{"compound": "InGaAs2", "space_group": "Cm", "experimental value": "Ga0.5In0.5As (alloy, F-43m): band gap = 0.72 eV (polycrystal, 300 K, direct, n = 5e16 to 2.5e18 cm-3, photoconductivity)", "method": "GW (G0W0@r2SCAN)", "calculated minimum direct energy gap [eV]": 0.728}
{"compound": "ScGaAlN3", "space_group": "Imm2", "system": "uniaxially strained by -1.5% along [010]", "method": "r2SCAN", "remark": "without LO-TO splitting", "top zone-centre optical mode [cm⁻¹]": 647}
{"compound": "BeCdSi2As4", "space_group": "I-4", "method": "TPSSh", "calculated band gap Eg [eV]": 1.76}
{"compound": "Sc2IrAg", "space_group": "P4/mmm", "method": "LDA", "remark": "doubtful: it includes the strain energy of another functional's geometry", "formation enthalpy [eV per atom]": -0.68}
{"compound": "SrLaAg2Ge2", "space_group": "P-3m1", "method": "SevenNet-0 (machine-learned potential)", "mean atomic volume [A^3/atom]": 25.3}
{"compound": "Ti2Se", "space_group": "P6_3/mmc", "experimental value": "Ti2Se (Pnnm): volume = 16.46 Å³/atom (diffraction)", "method": "PET-OMAD-S (machine-learned potential)", "mean atomic volume [A^3/atom]": 16.9}
{"compound": "TaRh", "space_group": "P4/mmm", "method": "r2SCAN", "bulk modulus B [GPa]": 256}
{"compound": "La2Pt2O3N", "space_group": "Fmmm", "method": "r2SCAN", "ρ [g/cm³]": 10.38, "avg. NN distance rNN [angstrom]": 2.204, "lattice parameter a [angstrom]": 6.834, "length of lattice vector b [angstrom]": 8.211, "c-axis lattice parameter [angstrom]": 8.325, "average Pt-site bond length (4 nearest neighbors) [angstrom]": 2.067}
{"compound": "rutile-type iridium oxide", "system": "uniaxially strained by -1% along [110]", "method": "SevenNet-0 (machine-learned potential)", "E(ε) − E(0) [meV/atom]": 0.944, "σ (uniaxial, tension positive) [GPa]": -2.748}
{"compound": "SrPd2Ga3", "space_group": "P6/mmm", "method": "PET-OMat-S (machine-learned potential)", "bulk modulus B [GPa]": 81}
{"compound": "Ga2Al2BN5", "space_group": "R3m", "method": "r2SCAN-L", "electron effective mass [m_e]": 0.30}
{"compound": "corundum-type vanadium sesquioxide", "space_group": "R-3c", "system": "uniaxially strained by +1.6% along [0001]", "method": "r2SCAN", "remark": "without LO-TO splitting", "top zone-centre optical mode [cm⁻¹]": 561}